Heusler Ni<sub>2</sub>MnSb by r2SCAN+rVV10 => density 9.02 g/cm³, energy above competing phases 96 meV/atom, cohesive energy 4.23 eV/atom, states at Fermi level 0.51 per eV per atom
GeTe (germanium telluride) (P2<sub>1</sub>3, No. 198) by HSEsol => energy of formation -0.05 eV per atom [experimental value: GeTe (R3m): formation enthalpy = -33.5 kJ/mol]
FeTe (iron telluride) (I-4m2, No. 119), u: 7.0, double counting: following, kelvin: 600 by PBEsol+DMFT at 600 K with U = 7 eV => magnetic ions' share of the states at the poorer edge of the gap by DMFT, taken as 0 if there is no gap or a wide band sets it 79 %
TlAlSBr2 (P21) by r2SCAN+rVV10 => energy of formation -1.13 eV per atom
EuSiF<sub>6</sub> (P4<sub>2</sub>/mcm, No. 132) by r2SCAN => calculated band gap 1.73 eV
monoclinic gallium(III) selenide by r2SCAN+rVV10 => volume 24.6 Å³ per atom [experimental value: volume = 24.56 Å³/atom (diffraction)]
ScPa<sub>3</sub>S<sub>4</sub> (Pm-3m, No. 221) by r2SCAN => bulk modulus 128 GPa
LaVON2 (Cmcm) by PBE => density 4.87 g/cm³, energy above competing phases 121 meV/atom, cohesive energy 6.36 eV/atom